With PET-MAD-S 1.6+D3(BJ) (machine-learned potential), we obtain for Al₃NP₂ in P3m1 a shear modulus (VRH average) of 56.33 GPa, a Young's modulus (Voigt–Reuss–Hill average) of 142.3 GPa, a c11 of 163.4 GPa, a c12 of 53.58 GPa, a c13 of 59.27 GPa and a c33 of 249.2 GPa.
Calculations on trizirconium tetranitride (Zr₃N₄) in C2/m with PBEsol yield a shear modulus (VRH average) of 115.5 GPa, a Young's modulus (Voigt–Reuss–Hill average) of 289.7 GPa, a polycrystalline Poisson's ratio ν (Hill average) of 0.254, a longitudinal sound velocity vl (polycrystalline) of 7.726 km/s and an aggregate shear-wave velocity VS of 4.440 km/s. Experimentally, Zr3N4 (Pnma) has a Young's modulus of 171.5 GPa (film, mean of five paired hardness and modulus readings).
Calculations on Al₃NPAs in Imm2 with r2SCAN yield a shear modulus (VRH average) of 59.79 GPa, a Young's modulus (Voigt–Reuss–Hill average) of 151.3 GPa, a polycrystalline Poisson's ratio ν (Hill average) of 0.265, a calculated Vickers hardness (empirical relation) of 9.028 GPa and a longitudinal sound velocity vl (polycrystalline) of 7.579 km/s.
Calculations on Y₄Zr₂CN₅ in C2/m with PET-OMat-S (machine-learned potential) yield a shear modulus (VRH average) of 124.7 GPa, a Young's modulus (Voigt–Reuss–Hill average) of 300.7 GPa, a highest phonon frequency at q = 0 for the cell used in the calculation of 566.8 cm^-1, a formation energy referenced to the P-3m1 phases of Y₂ZrN₃ and Y₂ZrC₃ of 9.393 meV/atom, a polycrystalline Poisson's ratio ν (Hill average) of 0.205 and a longitudinal sound velocity vl (polycrystalline) of 7.404 km/s.
With PET-OMAD-S (machine-learned potential), we obtain for FeB-type TiSi in Pnma a shear modulus (VRH average) of 96.72 GPa, a Young's modulus (Voigt–Reuss–Hill average) of 237.4 GPa, a polycrystalline Poisson's ratio ν (Hill average) of 0.227, a longitudinal sound velocity vl (polycrystalline) of 7.939 km/s, an aggregate shear-wave velocity VS of 4.717 km/s and a θD^el of 637.6 K. Measurements on it find a Young's modulus of 264 GPa (polycrystal, nanoindentation at 50 mN).
With PET-OMAD-S (machine-learned potential), we obtain for Zn5S4Te in I-4m2 a shear modulus (VRH average) of 30.79 GPa, a Young's modulus (Voigt–Reuss–Hill average) of 80.48 GPa, a c11 of 121.7 GPa, a c12 of 32.47 GPa, a c13 of 56.43 GPa and a c33 of 91.30 GPa.
Calculations on Na₄Ta₃NbO₁₂ in Im-3m with SevenNet-0 (machine-learned potential) yield a shear modulus (VRH average) of 99.71 GPa, a Young's modulus (Voigt–Reuss–Hill average) of 254.6 GPa, a c11 of 412.4 GPa, a c12 of 79.06 GPa, a c44 of 69.76 GPa and a polycrystalline Poisson's ratio ν (Hill average) of 0.277.
With PET-MAD-S 1.6 (machine-learned potential), we obtain for Ba₂PtSe in P4/mmm a shear modulus (VRH average) of 22.00 GPa, a Young's modulus (Voigt–Reuss–Hill average) of 55.79 GPa, a c11 of 70.05 GPa, a c12 of 37.42 GPa, a c13 of 14.49 GPa and a c33 of 88.07 GPa.
With MACE-MPA-0 (machine-learned potential), we obtain for HfTiAu2 in P4mm a shear modulus (VRH average) of 69.59 GPa, a Young's modulus (Voigt–Reuss–Hill average) of 183.4 GPa, a c11 of 225.6 GPa, a c12 of 148.6 GPa, a c13 of 135.3 GPa and a c33 of 221.4 GPa.
With PET-OMAD-S (machine-learned potential), we obtain for Ti₂MoC₂Si in P6₃mc a shear modulus (VRH average) of 120.6 GPa, a Young's modulus (Voigt–Reuss–Hill average) of 300.9 GPa, a c11 of 321.9 GPa, a c12 of 106.8 GPa, a c13 of 153.2 GPa and a c33 of 324.1 GPa.
Calculations on Ir₃PtAl₄ in Pmmm with PET-OMat-S (machine-learned potential) yield a shear modulus (VRH average) of 100.7 GPa, a Young's modulus (Voigt–Reuss–Hill average) of 260.9 GPa, a polycrystalline Poisson's ratio ν (Hill average) of 0.296, a longitudinal sound velocity vl (polycrystalline) of 5.158 km/s, an aggregate shear-wave velocity VS of 2.777 km/s and a θD^el of 383.1 K.
Calculations on ZrRu₃B in Pm-3m with SevenNet-l3i5 (machine-learned potential) yield a shear modulus (VRH average) of 66.96 GPa, a Young's modulus (Voigt–Reuss–Hill average) of 183.5 GPa, a c11 of 344.0 GPa, a c12 of 181.7 GPa, a c44 of 58.89 GPa and a polycrystalline Poisson's ratio ν (Hill average) of 0.370.